First-principles data

ordered Ga$_{0.5}$In$_{0.5}$ZrN$_2$ (Cmmm) was studied in PET-OMat-S (machine-learned potential) (remark: without LO-TO splitting), where its highest zone-center phonon frequency equals 524 cm⁻¹.
Within DFT (LDA), LiNbO$_2$ (P6$_3$/mmc) (remark: without LO-TO splitting) is found to have a highest zone-center phonon frequency of 721 cm⁻¹.
rhombohedral AgBiSe$_2$ (R-3m) was studied in DFT (r2SCAN) (remark: without LO-TO splitting), where its highest zone-center phonon frequency equals 156 cm⁻¹.
Within revPBE, a free-standing 2D crystal of WSSe (remark: without LO-TO splitting) is found to have a highest zone-center phonon frequency of 404 cm⁻¹.
Within PBE+D3(BJ), LiOH (P4/nmm) (remark: without LO-TO splitting) is found to have a highest zone-center phonon frequency of 3781 cm⁻¹. When LiOH (P4/nmm) is measured, the highest zone-centre phonon is 3678 cm⁻¹ (powder, infrared absorption).
KCuH3 (I4/mcm) (+3% biaxial strain in the (001) plane, other dimensions held) was studied in DFT (PBE) (remark: without LO-TO splitting), where its highest zone-center phonon frequency equals 1564 cm⁻¹.
ordered CdS$_{0.5}$Se$_{0.5}$ (P-4m2) (+3% (001) biaxial strain) was studied in DFT (PBEsol) (remark: without LO-TO splitting), where its highest zone-center phonon frequency equals 249 cm⁻¹.
TiMoC (P3m1) was studied in SevenNet-0 (machine-learned potential) (remark: without LO-TO splitting), where its highest zone-center phonon frequency equals 580 cm⁻¹.
Within DFT (PBE), alpha-quartz SiO2 (P3221) (+2.4% biaxial strain in the (0001) plane, other dimensions held) (remark: without LO-TO splitting) is found to have a highest zone-center phonon frequency of 1147 cm⁻¹. Experimentally, unstrained SiO2 (P3221) has a highest zone-centre phonon of 1157 cm⁻¹ (1.5 K, infrared reflectivity fit).
Within DFT (PBEsol), B$_5$P$_2$As$_2$Sb (Imm2) (remark: without LO-TO splitting) is found to have a highest zone-center phonon frequency of 745 cm⁻¹.
Within DFT (PBE), Tl$_2$LiBiCl$_6$ (P4/mmm) (remark: without LO-TO splitting) is found to have a highest zone-center phonon frequency of 248 cm⁻¹.
NbP (I41md) (at 7.5 GPa) was studied in DFT (PBEsol) (remark: without LO-TO splitting), where its highest zone-center phonon frequency equals 407 cm⁻¹. In experiments on NbP (non-centrosymmetric body-centred tetragonal (NbAs type), I41md) at ambient pressure, the highest zone-centre phonon is 389.2 cm⁻¹ (single crystal, 300 K, polarized micro-Raman).
Within MACE-MPA-0 (machine-learned potential), fluorite-type CoSi$_2$ (Fm-3m) (remark: without LO-TO splitting) is found to have a highest zone-center phonon frequency of 316 cm⁻¹.
Within PET-OMat-S (machine-learned potential), B1 ZrN (remark: without LO-TO splitting) is found to have a highest zone-center phonon frequency of 462 cm⁻¹.
Within CHGNet 0.3.0 (machine-learned potential), ordered Sr$_{0.5}$Ba$_{0.5}$TiO$_3$ (P4/mmm) (remark: without LO-TO splitting) is found to have a highest zone-center phonon frequency of 720 cm⁻¹.
Within PET-MAD-S 1.6 (machine-learned potential), δ-WN (P-6m2) (remark: without LO-TO splitting) is found to have a highest zone-center phonon frequency of 443 cm⁻¹.
Pb$_2$HfSnO$_6$ (P4/mmm) was studied in MACE-MPA-0 (machine-learned potential) (remark: without LO-TO splitting), where its highest zone-center phonon frequency equals 716 cm⁻¹.
Within MACE-MPA-0 (machine-learned potential), Fe$_6$CoNi$_5$ (P4/mmm) (remark: without LO-TO splitting) is found to have a highest zone-center phonon frequency of 245 cm⁻¹.
Within DFT (PBE), WSi$_2$ (Immm) (in the TiSi$_2$ lattice) (remark: without LO-TO splitting) is found to have a highest zone-center phonon frequency of 347 cm⁻¹. As measured, WSi2 (I4/mmm) has a highest zone-centre phonon of 450 cm⁻¹ (film, Raman scattering).
Within SevenNet-0+D3(BJ) (machine-learned potential), ScYAl$_2$O$_6$ (I-42m) (remark: without LO-TO splitting) is found to have a highest zone-center phonon frequency of 824 cm⁻¹.
α-Ga$_2$O$_3$ was studied in PET-OMAD-S (machine-learned potential) (remark: without LO-TO splitting), where its highest zone-center phonon frequency equals 665 cm⁻¹. Experimentally, Ga2O3 (corundum, R-3c) has a highest zone-centre phonon of 686.7 cm⁻¹ (film, Raman scattering).
A sheet of CdCl2 was studied in SCAN (remark: without LO-TO splitting), where its highest zone-center phonon frequency equals 229 cm⁻¹.
WMoSe4 (Pmmn) (+1% uniaxial strain along [010], other dimensions held) was studied in MACE-MPA-0+D3(BJ) (machine-learned potential) (remark: without LO-TO splitting), where its highest zone-center phonon frequency equals 321 cm⁻¹.
Within PET-OMat-S (machine-learned potential), NiSi (Pmmn) (-2.25% uniaxial strain along [100], other dimensions held) (remark: without LO-TO splitting) is found to have a highest zone-center phonon frequency of 423 cm⁻¹. Measurements on NiSi (Pnma) find a highest zone-centre phonon of 398 cm⁻¹ (film, Raman scattering at room temperature).
Within PET-OMat-S (machine-learned potential), Fe$_2$MnPd$_2$Ni$_3$ (Pmm2) (remark: not the ground state; without LO-TO splitting) is found to have a highest zone-center phonon frequency of 254 cm⁻¹.
Within DFT (PBEsol), a free-standing 2D crystal of ordered Hf$_{0.75}$Ti$_{0.25}$S$_2$ (both in-plane lattice constants changed by -1%) (remark: without LO-TO splitting) is found to have a highest zone-center phonon frequency of 353 cm⁻¹.
ZrWGe (P3m1) was studied in DFT (PBE) (remark: without LO-TO splitting), where its highest zone-center phonon frequency equals 266 cm⁻¹.
YAl$_3$O$_6$ (R3) was studied in MACE-MPA-0 (machine-learned potential) (remark: without LO-TO splitting), where its highest zone-center phonon frequency equals 735 cm⁻¹.
Within DFT (r2SCAN), CoAl$_2$ (I4/mmm) (remark: without LO-TO splitting) is found to have a highest zone-center phonon frequency of 475 cm⁻¹.
ordered In$_{0.5}$Al$_{0.5}$P$_{0.5}$As$_{0.5}$ (P3m1) was studied in DFT (LDA) (remark: without LO-TO splitting), where its highest zone-center phonon frequency equals 414 cm⁻¹.
Within DFT (LDA), ordered Hf$_{0.5}$Zr$_{0.5}$ (P-6m2) (+2% (0001) biaxial strain) (remark: without LO-TO splitting) is found to have a highest zone-center phonon frequency of 148 cm⁻¹.
Within PET-MAD-S 1.6 (machine-learned potential), Ta$_5$VN$_6$ (P-6) (remark: without LO-TO splitting) is found to have a highest zone-center phonon frequency of 742 cm⁻¹.